Computed values

Within r2SCAN, Ir-193 Mossbauer data on tetragonal ZrIr2Pd in P4/mmm, tetragonal is found to have a QS(Ir) of 1.38 mm/s, a main component V_zz of the EFG tensor at Ir of 8.53 ×10²¹ V/m² and an electric field gradient asymmetry η at the iridium nucleus of 0.55.
Within r2SCAN shifted to the HSE06 gap, orthorhombic Na2CuAs in Cmcm, orthorhombic is found to have an index of refraction n for 589 nm light of 2.97.
orthorhombic Ag2GeS3 in Cmc2_1, orthorhombic (with r2SCAN cell and atomic positions) was studied in evGW0, where its theoretical VBM–CBM gap equals 2.07 eV. When it is measured, the band gap is 1.98 eV (optical absorption edge).
Within G₀W₀@r2SCAN, monoclinic SrCrO4 (with r2SCAN cell and atomic positions) is found to have a theoretical minimum direct band gap of 5.10 eV.
VF3 in P21/c was studied in r2SCAN+SOC, where its orbital contribution to the V magnetic moment with spins oriented along [1 0 −0.82] equals -0.040 μ_B.
Holes in the valence band of inverse spinel Mg2SnO4 in Imma, orthorhombic was studied in HSE06+SOC, where its thermopower at 300 K for a doping level of 1e+18 cm⁻³ equals 795 μV/K, its thermopower at 300 K for a doping level of 1e+19 cm⁻³ equals 597 μV/K, its thermopower at 300 K for a doping level of 1e+20 cm⁻³ equals 400 μV/K and its thermopower at 300 K for a doping level of 1e+21 cm⁻³ equals 210 μV/K.
iron-tantalum-boron glass (62 at.% Fe, 6 at.% Ta and 32 at.% B) was studied in r2SCAN (remark: a learned potential made the glass; the density missed its lab check), where its mean coordination by solid-angle shells equals 11.800 and its mean bond length by solid-angle shells equals 2.43 Å.
orthorhombic Sm2ThS5 in Pnma, orthorhombic was studied in r2SCAN (remark: 4f levels left out), where its DFT+SOC formation energy equals -2.357 eV per atom.
Within r2SCAN with HSE06 band edges, V on Al's site in Rb2NaAl6F21 in C2 (site 4c at 0.19 0.22 0.31) (remark: By its imaginary polar vibration the perfect crystal would distort at 0 K, and these numbers are for the undistorted form) is found to have a charge-state transition level (2+/+) referenced to the VBM of 1.44 eV, a charge-state transition level (2+/+) under the CBM of 8.12 eV, a charge-state transition level (+/0) referenced to the VBM of 3.85 eV, a donor ionization energy (+/0) of 5.72 eV, an acceptor ionization energy (0/-) of 6.91 eV and a charge-state transition level (0/-) under the CBM of 2.66 eV.
Within r2SCAN, TiIr4Zn2Ge in P4/mmm is found to have a main component V_zz of the EFG tensor at Ir of 2.49 ×10²¹ V/m², an electric field gradient asymmetry η at the iridium nucleus of 0.16, an Ir quadrupolar coupling constant C_Q (absolute value) of 49.0 MHz and a highest ν_NQR(Ir) of 24.6 MHz.
monoclinic Eu2Mg3H10 in C2/m, monoclinic was studied in r2SCAN+U, where its Curie point equals 17 K, its magnetic ordering temperature in the mean-field approximation equals 27 K, its Weiss temperature θ_W equals 25 K, its spin wave (SW) bandwidth W_SW equals 3.5 meV, its magnon stiffness equals 4.5 meV Å² and its exchange stiffness constant A_ex equals 0.15 pJ/m.
triclinic C11H9AuCl3N in P-1, triclinic was studied in r2SCAN+rVV10, where its Au quadrupolar coupling constant C_Q (absolute value) equals 111 MHz and its highest ν_NQR(Au) equals 58.3 MHz.
Within PBE0, tetragonal PtHg2 in P4/mmm, tetragonal is found to have a formation energy from the elements of -0.21 eV per atom. In the lab, it shows a formation enthalpy of -5.5 kcal/mol.
Within r2SCAN+rVV10 with HSE06 band edges, monolayer PbI2 on Rh(110) (remark: the sheet didn't stay whole; this method failed a lab check: a barrier's change between two contacts, against spectra) is found to have an n-type barrier height of 0.813 eV.
orthorhombic SnGeTe2 in Pnma, orthorhombic was studied in HSE06+SOC, where its electrical conductivity per relaxation time σ/τ of the undoped material at 300 K equals 0.00034 ×10¹⁸ per Ω m s, its electrical conductivity per relaxation time σ/τ of the undoped material at 600 K equals 0.084 ×10¹⁸ per Ω m s and its electrical conductivity per relaxation time σ/τ of the undoped material at 900 K equals 0.67 ×10¹⁸ per Ω m s.
Within r2SCAN with HSE06 band edges, a Ba antisite on the Ni site in orthorhombic BaNiO2 in Cmcm, orthorhombic (optimal growth conditions for forming the defect) (remark: further charges may be stable) is found to have a defect formation energy at mid-gap of 2.93 eV.
Within r2SCAN, Au-197 Mossbauer data on orthorhombic Pt5Cu2Au in Pbam, orthorhombic is found to have a QS(Au) of -0.87 mm/s, a main component V_zz of the EFG tensor at Au of -8.23 ×10²¹ V/m² and an electric field gradient asymmetry η at the gold nucleus of 0.00.
W on the Ta site in beta-Li3TaO4 was studied in r2SCAN with HSE06 band edges, where its emission bandwidth at 300 K for hole capture by a center of charge 0 equals 0.78 eV.
Holes in the valence band of rhombohedral Rb4CaBr6 in R-3c, rhombohedral was studied in HSE06+SOC (remark: The holes are so heavy that they may hop rather than move in bands, which the calculation assumes), where its highest power factor normalised by the relaxation time at 300 K equals 2.6 ×10¹⁰ W/(m K² s), its highest power factor normalised by the relaxation time at 600 K equals 3.4 ×10¹⁰ W/(m K² s) and its highest power factor normalised by the relaxation time at 900 K equals 3.9 ×10¹⁰ W/(m K² s).
Within r2SCAN, orthorhombic NiCr2O4 in Ima2, orthorhombic is found to have a Weiss temperature θ_W of -382 K. Measurements on NiCr2O4 (spinel, Fd-3m) find a Curie-Weiss temperature of -570 K.
triclinic Mn3AlO6 in P-1, triclinic was studied in r2SCAN+U, where its mean Bader charge on manganese atoms equals 1.81 e, its mean Bader charge on aluminum atoms equals 2.56 e and its mean Bader charge on oxygen atoms equals -1.33 e.
Holes in Ge3As2Se6 in R-3m was studied in r2SCAN+SOC (remark: The undoped crystal's own electrons and holes change the coefficient by 10 μV/K or more up to 10¹⁹ per cm³ at 600 K and up to 10²⁰ at 900 K, and the second set's often at heavier doping and lower temperature too. Those values hang on the gap, and on giving electrons and holes the same relaxation time. r2SCAN usually makes a gap too narrow. HSE06 gives these bands a gap of 0.54 eV), where its highest power factor normalised by the relaxation time at 300 K equals 22 ×10¹⁰ W/(m K² s), its highest power factor normalised by the relaxation time at 600 K equals 52 ×10¹⁰ W/(m K² s) and its highest power factor normalised by the relaxation time at 900 K equals 72 ×10¹⁰ W/(m K² s).
YAg2F6 in Immm was studied in r2SCAN, where its spin wave (SW) bandwidth W_SW equals 361 meV, its magnon stiffness equals 35 meV Å² and its exchange stiffness constant A_ex equals 0.11 pJ/m.
AuSn5 in Cmmm was studied in r2SCAN, where its main component V_zz of the EFG tensor at Au equals 4.67 ×10²¹ V/m², its electric field gradient asymmetry η at the gold nucleus equals 0.23, its Au quadrupolar coupling constant C_Q (absolute value) equals 61.8 MHz and its highest ν_NQR(Au) equals 31.2 MHz.